With r2SCAN-L, we obtain for orthorhombic Co5PtTaTi (Pmm2) a density of electronic states g(E) within roughly 0.4 eV on either side of the Fermi level of 0.946 states/eV per atom.

Calculations on a neutral Mo vacancy (site 3 of 3) in TiMo7 (R-3m) (32-atom cell) with r2SCAN+SOC yield a density of electronic states g(E) within roughly 0.4 eV on either side of the Fermi level of 0.649 states/eV per atom.

Calculations on a neutral vacant zinc site (VZn) in cubic Fe4TaZn (F-43m) (24-atom cell, from the pure elements) with OFR2 (remark: doubtful: it includes the strain energy of another functional's geometry) yield a formation enthalpy of 2.72 eV.

Calculations on a (110) slab of orthorhombic As2La4STe (Imma) (12.2 Å film) with PET-OMAD-S (machine-learned potential) yield a surface energy of 0.48 J m⁻².

Measurements on LaRhAsO (P4/nmm) find a = 4.123 Å. With r2SCAN, we obtain for LaRhAsO (P4/nmm) a lattice parameter a of 4.112 Å and a cell length c of 8.626 Å.

With PBEsol+SOC, we obtain for NiTcBr6 (P-31m) (remark: doubtful: the run may have ended in a false, metastable or unconverged electronic or spin state) a largest atomic spin magnetic moment of 1.261 μ_B.

Calculations on monoclinic MoNbS2Se2 (C2/m) with r2SCAN+D3(BJ) yield a density of electronic states g(E) within roughly 0.4 eV on either side of the Fermi level of 0.508 states/eV per atom.

Calculations on orthorhombic DyIS (Pmmn) with rVV10 (remark: not the ground state) yield a largest atomic spin magnetic moment of 4.827 μ_B.

Calculations on a neutral vacant zinc site (VZn) in cubic LaScZn4 (F-43m) (24-atom cell) with MS0 yield a density of electronic states g(E) within roughly 0.4 eV on either side of the Fermi level of 0.636 states/eV per atom.

Calculations on a (110) slab of tetragonal PbYb (P4/mmm) (10.0 Å film) with MVS yield a work function Φ of 3.05 eV.

Calculations on iodine incorporated on the tellurium sublattice (ITe) (next to 3 Cu and 2 Ti) in a sheet of Cu2Te3Ti (5.56% I) with PBEsol yield a density of electronic states g(E) within roughly 0.4 eV on either side of the Fermi level of 0.416 states/eV per atom.

With r2SCAN, we obtain for gold incorporated on the rhodium sublattice (AuRh) in cubic Co3Rh (Pm-3m) (1 in 8) a density of electronic states g(E) within roughly 0.4 eV on either side of the Fermi level of 0.773 states/eV per atom, a spin polarization around the Fermi energy of -64.54 % and a largest atomic spin magnetic moment of 2.098 μ_B.